DFT results

PdCs2Br3Cl (#38) was studied in HSE06, where its atomic volume equals 42.6 Å3/atom. Ga4N3P (#156) was studied in HSE06, where its atomic volume equals 13.3 Å3/atom. Rb3AgI2 (Immm) was studied in LDA, where its atomic volume equals 44.0 Å3/atom. Sn4Ni2Pd (#166) was studied in PBEsol, where its atomic volume equals 18.8 Å3/atom. α-Ti was studied in r²SCAN, where its atomic volume equals 17.3 Å3/atom. As measured, it has a volume of 17.66 Å³/atom (diffraction). Within CHGNet 0.3.0+D3(BJ) (machine-learned potential), Cd2Zn3S2Se3 (Imm2) (+1.5% biaxial strain in the (001) plane) is found to have an atomic volume of 23.6 Å3/atom. Within SevenNet-l3i5 (machine-learned potential), AgNaF6 (#148) (-1% uniaxial deformation along [1-100]) is found to have an atomic volume of 14.7 Å3/atom. InGaAg2Sr (#44) was studied in PBEsol, where its atomic volume equals 22.8 Å3/atom. SrTeF6 (#12) was studied in PBEsol, where its atomic volume equals 22.4 Å3/atom. Within HSE06, RhIrBaO6 (#149) (-0.5% uniaxial deformation along [0001]) is found to have an atomic volume of 14.7 Å3/atom. Within MACE-MPA-0 (machine-learned potential), Bi2Sb4O8Se (#2) is found to have an atomic volume of 20.9 Å3/atom. Within PET-OMat-S (machine-learned potential), SnMnF6 (#225) (remark: not the ground state) is found to have an atomic volume of 17.6 Å3/atom. As measured, SnMnF6 (R-3) has a volume of 14.93 Å³/atom (diffraction). Within GAM, AuHgPd4Zr2 (#65) is found to have an atomic volume of 18.0 Å3/atom. La2YO3 (P-3m1) (+2.4% biaxial strain in the (0001) plane) was studied in HSE06, where its atomic volume equals 16.1 Å3/atom. Within PET-OMAD-S (machine-learned potential), YScIn2N4 (P4/mmm) (+2.4% biaxial strain in the (001) plane) is found to have an atomic volume of 13.2 Å3/atom. Within PBEsol, Zn3MgSe2Te2 (#156) (at a pressure of 2 GPa) is found to have an atomic volume of 25.3 Å3/atom. Al2Ag2La (#139) (+1.5% biaxial strain parallel to (110)) was studied in SCAN+rVV10, where its atomic volume equals 21.2 Å3/atom. NiLa2Si (#160) was studied in LDA, where its atomic volume equals 21.9 Å3/atom. Within MACE-MPA-0 (machine-learned potential), ZnC4H4O4 (C2) is found to have an atomic volume of 11.4 Å3/atom. As measured, it has a volume of 10.35 Å³/atom (293 K, diffraction). MgSc2Cu (P4/mmm) was studied in r²SCAN, where its atomic volume equals 20.3 Å3/atom. Within PET-OMAD-S (machine-learned potential), Hg3ZnSeTe3 (Pmm2) is found to have an atomic volume of 31.4 Å3/atom. Al2GaN3 (#71) (-2.4% uniaxial deformation along [010]) was studied in PBEsol, where its atomic volume equals 8.6 Å3/atom. Be2RbF5 (#5) was studied in PBEsol, where its atomic volume equals 14.4 Å3/atom. Experiment gives Be2RbF5 (P1) a volume of 14.31 Å³/atom (diffraction). Within HSE06, Fe2CaSi2 (#139) (-1% uniaxial deformation along [100]) (remark: doubtful) is found to have an atomic volume of 16.6 Å3/atom.